Simulation summary

Compound; Symmetry; Functional; Result; measured
niningerite (MgS); -; SCAN; unit cell dimension a 5.187 Å; a = 5.19 Å (cF8)
TbVO4; I41/amd; DFT (r2SCAN); bulk modulus K 143 GPa; bulk modulus = 122 GPa (zircon, powder, 300 K, high-pressure synchrotron XRD)